compound; symmetry; system; functional; remark; result; measured
tetragonal Cu₃Ba₂YO₆; -; (101) facet, d_slab = 3.7 Å; DFT (PBE); -; D(E) averaged from about 0.2 eV below to about 0.2 eV above E_F 1.031 states/eV per atom; -
SiO₂ (silicon(IV) oxide); C2; -; PBE0; -; "computed widest gap in the density of states around E_F 8.280 eV; computed energy gap between occupied and unoccupied states 8.280 eV"; SiO2 (α-quartz, P3121): band gap 8.9 eV
La₄S₅O; Cm; (010) facet, d_slab = 8.6 Å; DFT (PBE); -; valence band maximum below the vacuum level 4.46 eV; -
SnZrS₄; P2/m; 2D sheet, 2L; PBE+D3(BJ); doubtful: the gap is so narrow that the bands may be inverted; conduction-band effective mass 0.37 m0; -
SnSiO₄; I4₁md; -; PBE+D3(BJ); -; enthalpy of formation -1.98 eV atom⁻¹; -
Ni₂B (dinickel boride); I4/mcm; gallium-for-boron substitution, dopant: Ga, 12.5%; DFT (PBEsol); -; D(E) averaged from about 0.4 eV below to about 0.4 eV above E_F 0.688 states/eV per atom; -
Si₅C₄Ge; Cm; neutral copper interstitial defect, 30-atom supercell; r2SCAN meta-GGA; -; D(E) averaged from about 0.4 eV below to about 0.4 eV above E_F 0.066 states/eV per atom; -
α-germanium(II) selenide; -; 2D sheet, number of layers: 1; rVV10; -; valence band maximum below the vacuum level 4.78 eV; GeSe (orthorhombic (GeS-type, Pnma)): ionisation energy 5.47 eV (photoemission)
SrGa₂ (strontium digallide); P6/mmm; lanthanum-for-strontium substitution, 1 in every 8 substituted; r2SCAN meta-GGA; -; D(E) averaged from about 0.4 eV below to about 0.4 eV above E_F 0.385 states/eV per atom; -
L10 MnGa; P4/mmm; -; DFT (PBE); -; cell volume per atom 13.5 A^3/atom; -
ZrCdN₂; R-3m; -; DFT (PBEsol); -; "computed widest gap in the density of states around E_F 1.705 eV; computed energy gap between occupied and unoccupied states 1.705 eV"; -
Ge₂SSe; Pmc2₁; 2D sheet, 2L; optB88-vdW; doubtful; electron affinity 3.62 eV; -
NiAs-type titanium monosulphide; -; neutral sulfur vacancy, 36-atom supercell; DFT (PBEsol); -; D(E) averaged from about 0.4 eV below to about 0.4 eV above E_F 0.665 states/eV per atom; -
W₂TiZrN₂; Amm2; -; DFT (PBE); -; "lattice constant a 3.050 Å; unit-cell parameter b 7.045 Å; unit-cell parameter c 7.447 Å; mass density 11.10 g/cm³"; -
rutile VO2; P42/mnm; (001) surface, 4.2 Å film; HSE06 hybrid DFT; -; computed band gap E_g 1.85 eV; bulk VO2 (monoclinic M1, P21/c): band gap 0.7 eV (approximate, insulating phase below 68 C)
HgCdMgTe₃; Imm2; (010) facet, d_slab = 6.9 Å; r2SCAN meta-GGA; -; valence band maximum below the vacuum level 5.44 eV; -
MoNb; I4₁/amd; (110) facet, d_slab = 9.0 Å; DFT-LDA; doubtful: the average over energy may be far from the value at the Fermi level itself, and can even change the other way; D(E) averaged from about 0.2 eV below to about 0.2 eV above E_F 0.890 states/eV per atom; -
AgKTe; P4/nmm; (100) facet, d_slab = 11.8 Å; r²SCAN+D4; -; valence band maximum below the vacuum level 3.69 eV; -
Bi₂Sn₆AuPd; P2; (001) facet, d_slab = 11.7 Å; r2SCAN meta-GGA; doubtful; D(E) averaged from about 0.2 eV below to about 0.2 eV above E_F 0.426 states/eV per atom; -
FePd; R-3m; (11-20) facet, d_slab = 5.4 Å; DFT (PBE); -; vacuum work function 4.40 eV; -
chalcopyrite zinc germanium diphosphide; -; neutral germanium on the phosphorus site, 32-atom supercell; DFT (PBE); -; "average displacement of first-nearest-neighbor atoms away from the defect site 0.078 Å; max. displacement of host atoms 0.148 Å"; -
SiGe; Iba2; -; LAK; -; D(E) averaged from about 0.4 eV below to about 0.4 eV above E_F 0.078 states/eV per atom; -
gamma-titanium monoaluminide; P4/mmm; -; DFT (PBE); -; cell volume per atom 16.2 A^3/atom; -
Al₁₂Mo₂NbTa; Pmmm; -; MACE-MPA-0 (machine-learned potential); -; enthalpy of formation -0.36 eV atom⁻¹; -
SnHf₃Se₂S₆; C2/m; 2D sheet, 2L; r²SCAN+D3(BJ); -; cleavage energy 0.32 J m-2; -
Mg₂H₂O₃; P-3m1; -; r²SCAN+D3(BJ); -; computed band gap E_g 4.90 eV; -
Ni₁₂PtCoMn₂; I4/mmm; -; MACE-MPA-0 (machine-learned potential); -; "isotropic shear modulus μ (Hill approximation) 94.08 GPa; aggregate Young's modulus Y (VRH) 243.5 GPa; largest normal-mode wavenumber at the simulation cell's Brillouin-zone center 263.8 cm-1; E_mix (ref. MnCoNi₆ and MnPtNi₆, both P4/mmm) 4.997 meV atom⁻¹"; -
CsKSnCl6; F-43m; (110) surface, 7.4 Å film; HSE06@PBE; -; computed band gap E_g 4.07 eV; -
beta-stannous telluride; -; neutral fluorine interstitial defect, supercell size: 32 atoms, chemical potential limit: Te-rich; SevenNet-0 (machine-learned potential); -; formation enthalpy -2.35 eV; -
tetragonal WSi2; I4/mmm; neutral H interstitial, under -2.4% of biaxial strain in the (001) plane, 27-atom cell, W-rich; revPBE; doubtful: it includes the strain energy of another functional's geometry; formation enthalpy 1.85 eV; -
YPtCd; I4mm; (110) surface, 12.9 Å film; DFT-LDA; -; D(E) averaged from about 0.2 eV below to about 0.2 eV above E_F 0.488 states/eV per atom; -
GaP (gallium monophosphide); -; (110) facet, d_slab = 3.9 Å; DFT (PBEsol); -; E_surf 0.70 J m-2; surface energy 1.9 J/m² (zinc-blende, (110) face)